Computed values

Within HISS, the (11-20) surface of YMnC2 (P63/mmc) (5.0 Å film) (remark: doubtful: the cells may differ in a second way, such as a distortion that only some of them made, so their differences needn't come from the stated change) is found to have a net magnetic moment μ of 0.70 μB per atom.

Within r²SCAN+SOC, the BaAs2Te2Se6(110) surface (P-1) (4.3 Å film) (remark: doubtful: it includes the strain energy of another functional's geometry) is found to have an E_surf of 0.16 J/m^2.

CuIn6Sb2 (P-62m) was studied in MACE-MPA-0 (machine-learned potential), where its ΔE_f equals 0.04 eV/atom.

the cubic rubidium hexaiodopalladate(111) surface (12.8 Å film) was studied in SCAN+rVV10, where its computed E_g^dir equals 0.404 eV.

Within DFT-r2SCAN, In6ReO12 (R-3) is found to have a unit cell dimension a of 9.527 angstrom and a cell length c of 8.927 angstrom. In experiments on In6ReO12 (R-3), a = 9.492, c = 8.933 Å (single crystal, single-crystal X-ray diffraction).

Within DFT-PBEsol, the CoI2O6(001) surface (P2_1) (9.3 Å film) is found to have a largest on-site spin moment of 2.432 Bohr magnetons.

The (110) surface of TiVC (I-42d) (9.7 Å film) was studied in DFT-r2SCAN (remark: doubtful: the cells may be in different spin or electronic states, so their differences needn't come from the stated change), where its electronic DOS in a window of about ±0.2 eV centered on the Fermi energy equals 0.829 states/eV per atom.

Within DFT-PBEsol, substitutional sodium on the zinc site (NaZn) in rock-salt zinc oxide (1 in 27) is found to have a computed largest gap near E_F of 1.007 eV and a computed HOMO-LUMO gap of 0.000 eV. Measurements on undoped ZnO (phase not stated) find a band gap of 3.37 eV (intrinsic ZnO).

the Ni4InSb(110) surface (Cmcm) (10.9 Å film) was studied in DFT-PBEsol, where its E_surf equals 1.66 J/m^2.

Within HSE06+D3, a sheet of 4H-AgI (P63mc) (4 layers) is found to have an electron affinity χ of 3.62 eV.

Within DFT-r2SCAN, the Ba4LaO5(100) surface (I4) (17.1 Å film) is found to have a work function Φ of 2.42 eV.

Within PET-OMat-S (machine-learned potential), Pt8Ga (I4/mmm) is found to have a ΔE_f of -0.19 eV/atom.

K3Ba6BiSb2O3 (C2/m) was studied in optPBE-vdW (remark: doubtful: it includes the strain energy of another functional's geometry), where its ΔH_mix relative to KBa2BiO (P4/mmm) and KBa2SbO (P4/mmm) equals 0.400 meV atom⁻¹.

Within HSEsol, the Cs2PbCl2At2(100) surface (I4/mmm) (5.7 Å film) is found to have an electron affinity χ of 2.26 eV.

InAl5P2BiAs3 (P1) was studied in DFT-PBEsol (remark: doubtful), where its m_h* (harmonic average over directions) equals 0.191 m_0.

A neutral niobium-on-arsenic antisite (NbAs) in AsNbO4 (P-1) (36-atom cell, from the pure elements) was studied in r²SCAN+D3(BJ), where its ΔE_f equals -1.11 eV.

TiPd2 (I4/mmm) was studied in DFT-r2SCAN, where its electronic DOS in a window of about ±0.2 eV centered on the Fermi energy equals 0.626 states/eV per atom and its average electron speed at the Fermi level equals 3.448 10⁵ m/s.

Within PET-OMAD-S (machine-learned potential), Sc2Hf3ZrAl6 (Imm2) is found to have an atomic volume of 18.6 Å³ per atom.

Within DFT-PBEsol, substitutional aluminum on the silicon site (AlSi) (10-fold site) in Y5Si3 (Fmmm) (1 in 12) is found to have an energy of substitution of 0.87 eV.

Within DFT-r2SCAN, substitutional cerium on the vanadium site (Ce_V) in L12 VRh3 (1 in 8) is found to have a unit cell dimension a of 3.812 angstrom, an average of the 12 shortest interatomic distances from the doping site of 2.796 angstrom and a lattice volume change on a per-atom basis of 2.671 %.

Within r²SCAN+D3(BJ), the Mg3Y3CuGe2(10-10) surface (P-62m) (12.4 Å film) is found to have an electronic DOS in a window of about ±0.2 eV centered on the Fermi energy of 0.453 states/eV per atom.

Within DFT-PBEsol, RaCd2Sb2 (P-3m1) is found to have a frequency of the lowest Γ-point optical mode (negative values denote imaginary frequencies) of 37.21 1/cm.

Within HSE12s, the Ga3Al2As4Sb(010) surface (Cm) (4.1 Å film) is found to have an electron affinity χ of 3.52 eV.

Within HSE06+D3(BJ), TiSn2S2SeTe3 (P1) (remark: doubtful: it includes the strain energy of another functional's geometry) is found to have a ΔH_mix relative to Ti3S2SeTe3 (R3) and Sn3S2SeTe3 (R3) of 50.03 meV atom⁻¹.

Within DFT-r2SCAN, Cs6Sn2Bi5Sb (P1) is found to have an average distance d_avg from Bi to the 2 nearest atoms of 3.013 angstrom.

silver aluminum telluride (I-42d) was studied in DFT-HSE06, where its crystal density equals 5.262 g/cm³, its average nearest-neighbour interatomic distance equals 2.674 angstrom, its unit cell dimension a equals 6.379 angstrom, its cell length c equals 12.10 angstrom and its average distance d_avg from Ag to the 4 nearest atoms equals 2.806 angstrom. When it is measured, a = 6.3 Å (chalcopyrite, 300 K).

The (110) surface of Tl2Cu2SnSe4 (Fmm2) (8.0 Å film) was studied in DFT-HSE06, where its computed E_g^dir equals 1.716 eV.

the Ta6Al7(10-11) surface (R-3m) (13.1 Å film) was studied in DFT-HSE06, where its electronic DOS in a window of about ±0.2 eV centered on the Fermi energy equals 0.478 states/eV per atom.

Within DFT-HSE06, the ruthenium dioxide(110) surface (P4_2/mnm) (9.5 Å film) is found to have a work function Φ of 5.92 eV. Experimentally, RuO2 (P42/mnm) has a work function of 5.1 eV.

the MgSc5Ir4(101) surface (P4/mmm) (12.3 Å film) was studied in DFT-HSE06, where its computed VBM–CBM gap equals 0.00 eV.

Within r²SCAN+rVV10, LaYAu4 (P4/mmm) is found to have a ΔE_f of -0.85 eV/atom.

WMo3P6SbAs (Cm) was studied in DFT-r2SCAN, where its atomic volume equals 15.9 Å³ per atom.